Computed values

Formula, Symmetry, System, Functional, Cell volume per atom [Å^3/atom], measured
PbZrO3, "P4mm, #99", -, r2SCAN+rVV10, 14.5, "PbZrO3 (Pbam): volume 14.25 Å³/atom (300 K, diffraction)"
BP, "R-3m, #166", -, SevenNet-0 (machine-learned potential), 11.8, BP (F-43m): volume 11.68 Å³/atom (diffraction)
Na3LiBrCl3, "Ima2, #46", -, SevenNet-l3i5+D3(BJ) (machine-learned potential), 27.3, -
HFeSe2, P-1, at 6 GPa, GGA-PBEsol, 13.9, -
V2O5, Pmm2, -, MACE-MPA-0 (machine-learned potential), 11.2, "V2O5 (Pmmn): volume 12.80 Å³/atom (292 K, diffraction)"
Nb3VS8, Pmm2, -, PBE+D3(BJ), 18.3, -
Zn5S4Se, "I-4m2, #119", -, PET-MAD-S 1.6 (machine-learned potential), 20.2, -
Cs2CuBiBr6, "P4/mmm, #123", -, GGA-PBEsol, 33.6, -
KNa2Co2O4, "Fdd2, #43", -, PBE+U, 14.2, -
rocksalt SnS, -, -, rSCAN, 24.5, volume 24.39 Å³/atom (diffraction)
GeSi2N4, "P21/m, #11", +2% [010] uniaxial strain, GGA-PBEsol, 11.2, -
CdHgTe2, "P3m1, #156", at p = 2 GPa, MACE-MPA-0+D3(BJ) (machine-learned potential), 33.6, -
Zr3GeO8, "I-42m, #121", "(001) biaxial strain, ε = +2.4%", GGA-PBEsol, 11.2, unstrained Zr3GeO8 (I-42m): volume 10.91 Å³/atom (diffraction)
Ag2Se, Fm-3m, -, GGA-PBE, 22.3, "Ag2Se (P212121): volume 19.86 Å³/atom (290 K, diffraction)"
MnN, "I-4m2, #119", "(001) biaxial strain, ε = +1.5%", PET-OMat-S (machine-learned potential), 10.1, -
elpasolite Cs2LiYCl6, Fm-3m, +2% uniaxial strain along [110], optB88-vdW, 28.8, unstrained Cs2LiYCl6 (Fm-3m): volume 28.82 Å³/atom (diffraction)
Hf3ZrO8, "P-42m, #111", -1% [001] uniaxial strain, r2SCAN meta-GGA, 11.1, -
Ru4GeSi3, "Pm, #6", -, GGA-PBEsol, 13.6, -
SiC, "Cm, #8", -, r2SCAN meta-GGA, 10.5, SiC (R3m): volume 10.33 Å³/atom (diffraction)
In5P2As2Sb, "I-4m2, #119", -, GGA-PBE, 29.6, -
Sc2In3AlN6, "Amm2, #38", -, PET-MAD-S 1.6 (machine-learned potential), 11.5, -
HfZrSe4, P-4m2, -, GGA-PBEsol, 23.1, -
SnF2Br2, Cmmm, -, PBE+D3(BJ), 28.3, -
Hf2ZrTiO8, "R3m, #160", at p = 2 GPa, GGA-PBE, 10.6, -
LaSiGeTaO8, "I-4m2, #119", -, DFT-LDA, 12.0, -
Ga2AlAs3, "Imm2, #44", -, PET-OMAD-S+D3(BJ) (machine-learned potential), 22.1, -
Sc2GaAlO6, "P-6m2, #187", -2.4% [11-20] uniaxial strain, MACE-MPA-0 (machine-learned potential), 10.9, -
Cd7ZnS4Te4, "R3m, #160", +1% [0001] uniaxial strain, PET-OMat-S (machine-learned potential), 30.3, -
ZnSO4, "F-43m, #216", at p = 1.5 GPa, GGA-PBE, 19.8, ZnSO4 (Pnma) at ambient pressure: volume 11.48 Å³/atom (diffraction)
Na2Bi2O3Se, "Imm2, #44", -, MACE-MPA-0 (machine-learned potential), 21.5, -
SiGe, "R-3m, #166", "(10-10) biaxial strain, ε = +2%", Tersoff (force field), 21.9, -
HfZr2TiO8, "I-42m, #121", -, GGA-PBE, 11.2, -